Computed values

1. tetragonal AuGaCl4 (I-4): GW (G0W0 from r2SCAN) calculated smallest direct gap 4.340 eV
2. cubic Zn2SiSe4 (Fd-3m): LDA lowest optical phonon at the zone centre (negative if imaginary) 16.84 cm⁻¹
3. Re2GaC (P63/mmc), at 5 GPa: r2SCAN lattice constant a 2.847 Å, lattice constant c 13.97 Å, density 15.38 g/cm³, mean distance to the nearest neighbour 2.275 Å, shortest distance from Ga to its first shell of neighbours 2.688 Å, longest distance from Ga to its first shell of neighbours 2.847 Å
4. Cl (Cmce), at 1.5 GPa: r2SCAN+D3(BJ) (remark: doubtful) mean electron mass 3.27 m_e
5. cyclohexaselenium (Se), at 1.5 GPa: rSCAN mean electron mass 0.38 m_e
6. rhombohedral Hg2Zn3Se4Te (R3m), at 2 GPa: HSE06 change in volume -3.388 %
7. orthorhombic Ir2Pd2CoNi3Si4 (Fmm2), C2 order: r2SCAN density of states within about 0.4 eV of the Fermi level 0.490 states/eV per atom, energy relative to the Fmm2 order -0.398 meV/atom
8. monoclinic C4H10F4GeS2 (P21/c), at 4.5 GPa: MS0 (remark: doubtful) hole mass (harmonic mean over directions) 6.829 m_e
9. rhombohedral In3Al4AsP6 (R3m): WC calculated band gap 0.5 eV
10. trigonal Fe5Ge (P-3m1), on the lattice of Fe5Sn: SCAN density of states within about 0.2 eV of the Fermi level 0.601 states/eV per atom, spin polarisation near the Fermi level -39.44 %, largest spin moment on one atom 2.834 μB
11. corundum-type Mg4Ta2O9, at 3 GPa: TPSSh calculated smallest direct gap 5.379 eV
12. TiPt8 (I4/mmm), -0.5% uniaxial strain along [001]: PET-OMat-S (machine-learned potential) volume 15 Å³/atom; vs expt.: unstrained TiPt8 (I4/mmm): volume 14.96 Å³/atom (diffraction)
13. Ti5Pt4NiGe5 (R3m): HSE06 calculated smallest direct gap 1.691 eV
14. tetragonal Cs2RhF5 (P4/mmm): SevenNet-0 (machine-learned potential) elastic constant C44 10.98 GPa, Poisson's ratio (Hill average) 0.279, longitudinal speed of sound in a polycrystal 3.044 km/s, transverse speed of sound in a polycrystal 1.684 km/s, elastic Debye temperature 197.4 K
15. double perovskite Ba2MgUO6, +3% biaxial strain in the (111) plane: r2SCAN+SOC calculated band gap 1.9 eV
16. monoclinic CoPd3Au2Sn8 (Pm): PBEsol energy of formation -0.3 eV/atom